1. AuAlB4 (P6/mmm), at 6 GPa: HSE06 density of states within about 0.2 eV of the Fermi energy 0.092 states/eV per atom
2. CaLa5S8 (I-4): HSE06 calculated band-gap energy 0.00 eV
3. Ni7Zr (P-6m2): MACE-MPA-0 (machine-learned potential) (remark: without LO-TO splitting) highest-frequency Γ mode without LO–TO splitting 252 1/cm
4. ScYAl2O6 (P-3m1): PBEsol effective mass of electrons 0.42 m₀
5. Pb5SO8 (P21/c), -1% biaxial strain in the (001) plane: PET-OMAD-S (machine-learned potential) mean atomic volume 17.5 A^3/atom [experiment: unstrained Pb5SO8 (P21/c): volume 17.52 Å³/atom (diffraction)]
6. MgSn2Se3 (C2/c): MACE-MPA-0 (machine-learned potential) v_t (polycrystal) 1.943 km s⁻¹, θ_D from elastic constants 219.0 K
7. Zn4Ni2ScY5 (C2/m), +3% biaxial strain in the (001) plane, other dimensions held: PBEsol density of states within about 0.4 eV of the Fermi energy 0.748 states/eV per atom, ΔE vs. the undeformed cell 18.53 meV atom⁻¹, mean in-plane normal stress in the tension-positive convention 4.623 GPa
8. ScAgZnAl (F-43m): PBEsol (remark: without LO-TO splitting) highest-frequency Γ mode without LO–TO splitting 241 1/cm
9. La2PdNiPb2 (P-6m2): r2SCAN formation enthalpy -0.63 eV atom⁻¹
10. C10H6Se2 (P-1), on the lattice of C10H6S2: rVV10 effective mass of electrons 1.30 m₀
11. Lu2Ba2O5 (P4/mmm): SOGGA softest optical mode frequency at q = 0 (negative if unstable) -34.78 1/cm
12. aluminium arsenate (C2221): LDA formation enthalpy -2.18 eV atom⁻¹ [experiment: AlAsO4 (P3121): formation enthalpy -1431.1 kJ/mol (298.15 K)]
13. LaOs2Zn2C (P4/mmm): PBEsol bulk modulus K 182 GPa
14. tin ditelluride (R-3m), at 2 GPa: HSE06+D3(BJ) calculated band-gap energy 0.00 eV
15. W2VSnSe8 (P3m1): r2SCAN+rVV10 density of states within about 0.4 eV of the Fermi energy 0.407 states/eV per atom, spin polarisation of the electronic states near the Fermi level 36.07 %, highest spin moment of any atom 1.449 μ_B
16. barium disilicide (P4332): SevenNet-0 (machine-learned potential) softest optical mode frequency at q = 0 (negative if unstable) 31.35 1/cm
17. SnNiPd2 (P4/nmm): HSE06 formation enthalpy -0.49 eV atom⁻¹
18. C10H12As2O4 (P-1): rVV10 bulk modulus K 13 GPa
19. Hf2Se3 (R-3): rVV10 density of states within about 0.2 eV of the Fermi energy 0.401 states/eV per atom
20. CO14 (R-3m): HSE06+D3 (remark: doubtful: two programs disagree under rVV10) lattice parameter c 9.514 Å
21. CsTaCl6 (F-43m): HSE06 Poisson's ratio ν_H in the Hill approximation 0.354, polycrystalline P-wave velocity 1.459 km s⁻¹, v_t (polycrystal) 0.694 km s⁻¹, θ_D from elastic constants 69.52 K
22. Cu3Ta5 (P4/mmm): PBEsol density of states within about 0.2 eV of the Fermi energy 0.722 states/eV per atom
23. Ba3GeO (Pm-3m): PBEsol Voigt–Reuss–Hill shear modulus 27.37 GPa, aggregate Young's modulus Y (VRH) 67.40 GPa, C11 85.43 GPa, C12 19.93 GPa, C44 24.28 GPa, Poisson's ratio ν_H in the Hill approximation 0.231
24. Sr4In3AuN4 (I4mm), -1.5% biaxial strain in the (001) plane: PBEsol mean atomic volume 19.1 A^3/atom